Task: estimate the MACE-MPA-0 (machine-learned potential) result for MgMnBr<sub>6</sub> (P-1, #2).
Answer: volume per atom 27.8 A^3/atom

Q: What does SG4 give for tungsten?
A: The volume per atom is 15.7 A^3/atom.
In the lab, it shows a volume of 15.85 Å³/atom (diffraction).